Computed values

[r2SCAN] BaIrBe2 (P6/mmm): formation energy per atom = -0.2 eV atom⁻¹
[r²SCAN+U] rhombohedral lanthanum nickel manganite (R-3): density = 6.95 g/cm³, decomposition energy (negative if stable) = -48 meV/atom
[HSE06] α-SnS (Pnma): calculated minimum direct band gap = 1.70 eV; vs expt.: smallest direct gap 1.23 eV (20 K, photoreflectance)
[our DFT code (r²SCAN)] crystal of GaAs grown at anion share 0.65 and a temperature of 500 °C, with beryllium doping of 10^17.3 per cm³: common logarithm of the number of holes per cubic centimeter = 17.27, thermal ionisation energy of the acceptor = 0.0202 eV, supersaturation of the dopant = -0.958 eV
[r2SCAN] epsilon-Ag3Sn (Pmmn): density = 9.74 g/cm³, decomposition energy (negative if stable) = 17 meV/atom, cohesive energy (E_coh) = 2.94 eV atom⁻¹, DOS(E_F) = 0.27 per eV per atom; vs expt.: density 9.83 g/cm³ (aged filings)
[r²SCAN+rVV10] AsBe4GaTe4 (Imm2): net magnetic moment μ = 0.0 μB/atom
[the study of a defect (r²SCAN, against HSE06's band edges)] In2O3 (Pbcn), N on O's site: defect formation energy for a midgap Fermi level, minimized over the allowed atomic chemical potentials = 2.74 eV
[r2SCAN] Dy2NbO7Sc (Imma) (remark: 4f moments left out): net magnetic moment μ = 0.0 μB/atom
[r2SCAN] Heusler Co2GeTi: calculated band-gap energy = 0.0 eV
[PBE] BaLa2O4 (Fd-3m): net magnetic moment μ = 0.0 μB/atom
[r2SCAN] GaGeLa (I41md), element: H: average binding energy per H atom in the voids = -0.03 eV, volumetric swelling on hydrogen uptake = 1.5 %, incorporated H content x (atoms/f.u.) = 0.5, energy of the H-filled structure relative to competing phases = 37 meV/atom
[r2SCAN] HfRuGa3 (Pm-3m), interstitial H: binding energy of a single interstitial H atom = -0.54 eV, V(host + one H atom) − V(host) = 3.7 Å^3, M_tot(host cell + one H atom) − M_tot(host cell) = 0.00 μ_B
[r2SCAN] Pt2SbSn (Pmma): formation energy per atom = -0.5 eV atom⁻¹
[HSE06] CaCl6Mg2 (P-31m): calculated band-gap energy = 6.8 eV
[r2SCAN] BaHfN2 (P4/nmm): volume per atom = 18 Å3/atom
[r²SCAN+rVV10] BiHgZnO3 (P2/m): volume per atom = 16 Å3/atom
[r²SCAN+rVV10] As2Cu2Th (Pnma), (100) surface plane: surface energy per unit area = 1.3 J/m^2
[r²SCAN+rVV10] ZnCl2 (P-3m1): formation energy per atom = -1.4 eV atom⁻¹; vs expt.: ZnCl2 (phase not stated): formation enthalpy -416 kJ/mol (298 K)
[r2SCAN] La2SbO2 (I4/mmm): density = 6.21 g/cm³, cohesive energy (E_coh) = 6.17 eV atom⁻¹, DOS(E_F) = 0.168 per eV per atom
[r2SCAN] ordered Ba0.25Sr0.75Al2 (P4mm): formation energy per atom = -0.3 eV atom⁻¹
[PBE] KS2Zr (R-3m), (10-14) surface plane: surface energy per unit area = 0.2 J/m^2
[r2SCAN] ScSn2Sr2 (P4/mbm): formation energy per atom = -0.7 eV atom⁻¹
[HSE06] (111)-oriented silicon with 66.7% H and 33.3% I surface coverage at +0.5% strain: vacuum level relative to the conduction band minimum = 4.31 eV
[r2SCAN] Ga7Pt3 (Im-3m), (111) surface plane: surface energy per unit area = 1.0 J/m^2
[r²SCAN+rVV10] CsN3Th2 (P-3m1): density = 8.65 g/cm³, decomposition energy (negative if stable) = 29 meV/atom, cohesive energy (E_coh) = 6.12 eV atom⁻¹
[PBE] In2Ir (Fm-3m): net magnetic moment μ = 0.0 μB/atom
[r2SCAN] AsBa2Cu (R-3m): formation energy per atom = -0.6 eV atom⁻¹
[PBE] L21 GaPd2Sc, (331) surface plane: surface energy per unit area = 1.3 J/m^2
[VASP (PBEsol with hybrid band edges)] crystal of GaSb grown at anion share 0.5 and a temperature of 700 °C, with magnesium doping of 10^17.9 per cm³ (remark: in holes, at the solubility limit): log10 of the doping limit per cubic centimeter = 19.44
[r²SCAN+rVV10] Be3Po2Te2Zn (Pm): calculated band-gap energy = 1.8 eV
[r2SCAN] Na2CeO3 (C2/m): volume per atom = 14 Å3/atom
[our DFT code (PBEsol)] AlN: AlN with 2 C and 1 H added, structure 04adbf: relative energy (starting structure = 0) = 0.71 eV